Calculated properties

SevenNet-0 (machine-learned potential) gives orthorhombic Li2PdF3Br in Amm2, #38 a volume of 15 Å³ per atom.
As measured, unstrained CuO (C2/c) has a volume of 9.85 Å³/atom (diffraction). DFT-r2SCAN predicts that cubic cupric oxide in F-43m, #216 (uniaxially strained by +2.4% along [110]) has a volume of 11 Å³ per atom.
DFT-r2SCAN gives PbHg3S4 in I-42m a volume of 28 Å³ per atom.
N12 gives rhombohedral In6BAs7 in R3m, #160 a volume of 26 Å³ per atom.
TPSSh gives MgBe5S2Te4 in P3m1 a volume of 21 Å³ per atom.
rigid-ion Morse (force field) gives monoclinic SiGeO4 in Cc, #9 (-0.8% isotropic strain within the (001) plane) (remark: doubtful) a volume of 19 Å³ per atom.
SevenNet-l3i5 (machine-learned potential) predicts that BaScHg2Al2 in P-3m1 has a volume of 26 Å³ per atom.
Measurements on V3Ir (Pm-3n) find a volume of 13.70 Å³/atom (diffraction). DFT-r2SCAN predicts that A15 V3Ir in Pm-3n has a volume of 13 Å³ per atom.
HISS predicts that cubic RuSn in P2_13, #198 has a volume of 17 Å³ per atom.
DFT-r2SCAN predicts that hexagonal Nb4MoC2N3 in P-6m2, #187 has a volume of 11 Å³ per atom.
AM05 gives trigonal Pb4SiGe3 in P3m1, #156 (-0.75% isotropic strain within the (10-10) plane) a volume of 32 Å³ per atom.
PET-OMAD-S+D3(BJ) (machine-learned potential) gives rhombohedral YZnAsS in R-3m, #166 a volume of 20 Å³ per atom.
r²SCAN+D3(BJ) gives 1T-NbS2 in P-3m1 a volume of 19 Å³ per atom.
SCAN gives Zr2AgAl in Pmmm a volume of 19 Å³ per atom.
PET-OMat-S (machine-learned potential) gives monoclinic Cu2Ga2GeO6 in C2/m, #12 (under 9 GPa) a volume of 11 Å³ per atom.
MACE-MPA-0 (machine-learned potential) predicts that Pb2SnS2Te in P-3m1 has a volume of 29 Å³ per atom.
DFT-r2SCAN gives orthorhombic In4AsSb3 in Pmm2, #25 (-1% isotropic strain within the (001) plane) a volume of 33 Å³ per atom.
HSE12s gives Hf2ZrN in C2 a volume of 18 Å³ per atom.
PET-OMat-S+D3(BJ) (machine-learned potential) gives KInS in P21/m a volume of 30 Å³ per atom.
vdW-DF3-opt1 gives Ti3In in P4/mmm a volume of 18 Å³ per atom.
DFT-r2SCAN predicts that In4NPAs2 in Amm2 has a volume of 24 Å³ per atom.
DFT-PBEsol gives cubic ZrPt7 in Fm-3m, #225 a volume of 16 Å³ per atom.
DFT-PBEsol predicts that tetragonal Hf3TiPd2 in P4mm, #99 has a volume of 18 Å³ per atom.
HSE12s gives orthorhombic InAlPSb in Pmm2, #25 a volume of 27 Å³ per atom.
In experiments on unstrained VPt2 (Immm), the volume is 14.39 Å³/atom (diffraction). DFT-HSE06 predicts that MoPt2-type VPt2 in Immm, #71 (+2% isotropic strain within the (001) plane) has a volume of 15 Å³ per atom.
PET-MAD-S 1.6 (machine-learned potential) predicts that cubic CaPb3F8 in Pm-3m, #221 has a volume of 16 Å³ per atom.
DFT-HSE06 predicts that orthorhombic Sr2YScPt4Zn2 in C222, #21 has a volume of 22 Å³ per atom.
DFT-PBEsol gives rhombohedral Nb2AlC in R3m, #160 a volume of 14 Å³ per atom.
SevenNet-0 (machine-learned potential) gives hexagonal Hf2NSe in P6_3/mmc, #194 a volume of 16 Å³ per atom.
BEEF-vdW gives In4As3P in Cm a volume of 29 Å³ per atom.
DFT (LDA) predicts that monoclinic scandium(III) sulfide in C2/c, #15 has a volume of 20 Å³ per atom.
DFT (LDA) gives tetragonal ZnCdS2 in P4/mmm, #123 a volume of 17 Å³ per atom.